| Crystal | Space group | System | experimental value | Theory | Result |
|---|---|---|---|---|---|
| VNa3O4 | No. 161 | - | VNa3O4 (phase not stated): formation enthalpy -420 kcal/mol (298 K) | r2SCAN | E_form -2.31 eV/atom |
| Zn3YP3 | No. 194 | - | - | r2SCAN | mass per unit volume 4.64 g/cm3; energy above the convex hull of competing phases -17 meV atom⁻¹; cohesive energy of the solid 3.42 eV/atom |
| ScGaO3 | R3c | - | - | r2SCAN | compression modulus 194 GPa |
| Bi3In4Rb | No. 123 | - | - | r²SCAN+rVV10 | highest zone-centre vibrational wavenumber excluding the longitudinal-optical (LO) shift 120 cm⁻¹; minimum optical vibrational frequency 25 cm⁻¹; Rb vibrational wavenumber (in phase with its own images) 69 cm⁻¹ |
| Cu4K3Se4 | No. 38 | - | - | r²SCAN+rVV10 | volume per atom 22.8 Å3/atom |
| SnS | No. 11 | gap: HSE06, wavelength: 589, thickness: 500 | SnS (Pnma): electronic permittivity 14 (single crystal, along c, 300 K, oscillator fit to polarised far-infrared reflectivity) | r²SCAN with independent particles and HSE06's gap | ε∞ (IPA) 15.06 |
| Ta2B3Se | No. 164 | - | - | PBE | mass per unit volume 10.09 g/cm3; energy above the convex hull of competing phases -19 meV atom⁻¹; cohesive energy of the solid 6.99 eV/atom; DOS(EF) 0.32 per eV per atom |
| Ag2KAs | No. 59 | - | - | HSE06 with spin-orbit coupling | HSE06 band gap reduction due to spin-orbit coupling 0.00 eV |